First-principles data

With PBE+D3(BJ), we obtain for B7 N8 Sb1 (space group No. 187) a cell volume per atom of 11 Å3/atom. With r2SCAN, we obtain for HfZr3O8 (space group Pmm2) a cell volume per atom of 11 Å3/atom. With PBE, we obtain for Ni1 Pd1 Si2 (space group No. 26) (-2% (100) biaxial strain) a cell volume per atom of 13 Å3/atom. With MACE-MPA-0 (machine-learned potential), we obtain for Cr1 Mg2 O4 (space group No. 139) a cell volume per atom of 11 Å3/atom. Calculations on Cs2Li2SiO4 (space group P-1) (-2.4% biaxial strain in the (100) plane) with PBE yield a unit cell dimension a of 5.677 Å, a lattice parameter b of 5.663 Å, a cell length c of 9.289 Å, a ρ_calc of 4.259 g/cm³, a nearest-neighbor distance averaged over all atoms of 2.013 Å and a minimum distance from O to its nearest neighbors of 1.636 Å. Experimentally, Cs2Li2SiO4 (P-1) has a = 5.581 Å (powder, Guinier-Simon X-ray diffraction, on the paper's own axes). With r2SCAN+rVV10, we obtain for Ge1 Si1 Ti1 (space group No. 43) an electronic density of states near the Fermi level (within about 0.2 eV) of 0.344 states/eV per atom. Calculations on Se4 Ti1 Zr1 (space group No. 164) with rev-vdW-DF2 yield a calculated band gap Eg of 0.0 eV. Calculations on As2 Cr1 K1 O7 (space group No. 5) (-1.5% (001) biaxial strain) with PBEsol (remark: doubtful: the cells may differ in a second way, such as a distortion that only some of them made, so their differences needn't come from the stated change) yield a highest spin moment of any atom of 2.759 μ_B, an E_strain of 2.135 meV per atom and an average of the two in-plane principal stresses (tension taken as positive) of -0.775 GPa. Calculations on half-Heusler TiPtGe (space group F-43m) (+0.8% uniaxial strain along [001]) with PET-OMAD-S (machine-learned potential) yield an E_strain of 0.356 meV per atom and a stress along the uniaxial loading direction (positive for tension) of 0.829 GPa. Calculations on S1 Se3 Sn1 Zr1 (space group No. 156) (-2.4% (0001) biaxial strain) with rev-vdW-DF2 yield an E_strain of 12.78 meV per atom and an average of the two in-plane principal stresses (tension taken as positive) of -3.485 GPa. With PBE, we obtain for Ag1 P2 Y1 Zn1 (space group No. 156) an electron effective mass m* of 0.37 m_0. With PBEsol, we obtain for Cr1 Mo1 N2 (space group No. 194) (+3.6% (0001) biaxial strain) an electronic density of states near the Fermi level (within about 0.2 eV) of 0.665 states/eV per atom, an E_strain of 46.33 meV per atom and an average of the two in-plane principal stresses (tension taken as positive) of 22.29 GPa.